Simulation summary

When HfTiVTe6 (space group P3m1) is calculated with LDA, the DOS near EF (about ±0.2 eV) is 0.581 states/eV per atom, the spin polarization P close to the Fermi level is 37.54 % and the largest local spin magnetic moment μ_spin is 1.244 μ_B. We ran HSE06+D3 on HfSe3 (space group P21/m, No. 11) (-1% uniaxial strain along [100]) and found that its cell parameter a is 5.314 Å, its lattice constant b is 3.714 Å, its lattice parameter c is 9.610 Å, its crystal density is 7.333 g cm⁻³, its mean NN distance is 2.521 Å and its minimum first-shell coordination distance d_min of Se is 2.342 Å. As measured, HfSe3 (P21/m) has a = 5.379 Å (295 K, powder X-ray diffraction, on the paper's own axes). When Ag3PSe4 (space group Pmn21, No. 31) is calculated with PBEsol, the electron band mass is 0.14 m_0. When ZrMn6GaPb5 (space group P-6m2, No. 187) (on the lattice of ZrMn6GaGe5) is calculated with HSE06, the computed band-gap energy is 0.00 eV. When Cs2Hg2Te3 (space group C2/m, No. 12) is calculated with PET-OMat-S (machine-learned potential), the enthalpy of formation is -0.58 eV/atom. When Mg2Hf7O16 (space group R-3, No. 148) is calculated with SevenNet-0 (machine-learned potential), the bulk elastic modulus is 173 GPa. When La2AlTe (space group R-3m, No. 166) is calculated with SevenNet-l3i5 (machine-learned potential) (remark: doubtful: it relaxed to a cell whose proportions differ from the given one's by over 8%), the bulk elastic modulus is 42 GPa. We ran PBEsol on FeNiAl2 (space group P4/mmm, No. 123) and found that its enthalpy of formation is -0.54 eV/atom. Experimentally, AlFe0.5Ni0.5 (alloy, Pm-3m) has a formation enthalpy of -89 kJ/mol (high-temperature direct synthesis calorimetry). When TaS2 (space group R-3m, No. 166) (-2% uniaxial strain along [11-20]) is calculated with r²SCAN+rVV10, the DOS near EF (about ±0.2 eV) is 0.477 states/eV per atom and the Fermi-surface average of vF is 5.545 10⁵ m/s. When Zr2SnSe6 (space group P-31m, No. 162) is calculated with PET-OMat-S+D3(BJ) (machine-learned potential), the bulk elastic modulus is 37 GPa. When Ag2CuAl4 (space group R3m, No. 160) is calculated with LAK (remark: doubtful), the DOS near EF (about ±0.2 eV) is 0.253 states/eV per atom. When ordered PtS1.25Te0.75 (space group Pm, No. 6) (+1.5% shear strain between [100] and [010]) is calculated with r²SCAN+D3(BJ), the DOS near EF (about ±0.4 eV) is 0.239 states/eV per atom, the E(ε) − E(0) is 0.924 meV/atom and the shear stress is 0.944 GPa. We ran PET-OMat-S (machine-learned potential) on MnPd2Sn (space group Fm-3m, No. 225) and found that its bulk elastic modulus is 121 GPa. We ran LDA on face-centered cubic Rn and found that its computed band-gap energy is 4.68 eV. When LiCd2GaS4 (space group I-42m, No. 121) is calculated with HSE06, the crystal density is 3.905 g cm⁻³, the mean NN distance is 2.376 Å, the cell parameter a is 5.756 Å, the lattice parameter c is 11.03 Å and the average S-site bond length (4 nearest neighbors) is 2.462 Å. We ran mTASK on Ar (space group Fm-3m, No. 225) (at 4 GPa) and found that its electron band mass is 0.52 m_0. Measurements on Ar (solid, Fm-3m) at ambient pressure find an electron mass of 0.45 m_e (from Wannier series of methyl iodide impurity, impurity absorption spectra).